DFT results

MACE-MPA-0 (machine-learned potential) gives KNaAsH (P3m1) (on the lattice of KNaPH) a softest optical mode frequency at q = 0 (negative if unstable) of 70.41 cm-1. r2SCAN meta-GGA gives MgAl2Se4 (I-42m) (remark: without LO-TO splitting) a highest-frequency Γ mode without LO–TO splitting of 419 cm-1. DFT-LDA gives Cu2ZrP2 (P-3m1) (+4.5% uniaxial strain along [0001]) (remark: without LO-TO splitting) a highest-frequency Γ mode without LO–TO splitting of 351 cm-1. HSEsol gives Cs2 Hg1 I6 Sn1 (R3̄) a theoretical band gap of 0.00 eV. PET-OMat-S+D3(BJ) (machine-learned potential) gives Sb2 Se2 Te1 (R3m) (under uniaxial strain of -2% in the [0001] direction) a softest optical mode frequency at q = 0 (negative if unstable) of 52.32 cm-1. WC gives Ir1 Mn1 (Pmma) a magnetic moment per atom of 0.00 μB per atom. DFT (PBEsol) gives β-HgS (F-43m) (+1% uniaxial strain along [001]) (remark: without LO-TO splitting) a highest-frequency Γ mode without LO–TO splitting of 179 cm-1. As measured, HgS (F-43m) has a highest zone-centre phonon of 177 cm⁻¹ (film, optical spectra). rev-vdW-DF2 predicts that HfNbSn (I4/mmm) has a mean atomic volume of 21.2 Å3/atom.